Calculated properties

Measurements on ZnS (P63mc) find a bulk modulus of 76 GPa (single crystal). Within HISS, wurtzite ZnS is found to have a bulk elastic modulus of 81 GPa. Within rev-vdW-DF2, PtMnSe₂S₂ (space group No. 8) (1/1 superlattice) is found to have a volume of 19.0 Å³/atom. Within r2SCAN-L, Cd₃Tl₃Zr (space group No. 160) (2/2 superlattice) is found to have a DOS within ~0.4 eV of E_F of 0.430 states/eV per atom. Co₂Fe₂SrBaP₄ (space group No. 21) (2/2 superlattice) was studied in r2SCAN, where its E_form equals -0.81 eV per atom. AmOCl (space group P4/nmm) was studied in r2SCAN (remark: doubtful), where its DOS within ~0.4 eV of E_F equals 0.780 states/eV per atom and its spin polarisation of the electronic states near the Fermi level equals 100 %. Ga₂AuFe (space group No. 51) was studied in HISS (remark: doubtful: the run may have ended in a false, metastable or unconverged electronic or spin state), where its DOS within ~0.4 eV of E_F equals 0.307 states/eV per atom, its spin polarisation of the electronic states near the Fermi level equals -20.91 % and its largest local magnetic moment (spin contribution) equals 2.474 μB. Within PET-OMAD-S (machine-learned potential), GaScLa₂C (space group No. 123) is found to have a bulk elastic modulus of 66 GPa. SiGe₃C (space group No. 44) was studied in r2SCAN, where its DOS within ~0.4 eV of E_F equals 0.040 states/eV per atom. HgCdSe₂ (space group No. 115) (3/3 superlattice) was studied in PBEsol, where its Hill-averaged shear modulus G_H equals 14.70 GPa, its Young's modulus (Voigt–Reuss–Hill average) equals 40.30 GPa, its Poisson's ratio ν_H in the Hill approximation equals 0.370, its polycrystalline longitudinal sound velocity equals 3.236 km/s, its isotropic aggregate V_S equals 1.468 km/s and its elastic Debye temperature θ_D equals 161.0 K. Rb2MnCl4 (space group I4/mmm) was studied in PBEsol (remark: not the ground state), where its E_form equals -1.63 eV per atom. In experiments on GaN (P63mc), the electron mass is 0.2 m_e (wurtzite). GaN was studied in PBEsol, where its average electron effective mass equals 0.17 m0. In the lab, GdH3 (P-3c1) shows a volume of 10.13 Å³/atom (diffraction). Within r2SCAN, GdH₃ (space group No. 194) is found to have a volume of 10.0 Å³/atom.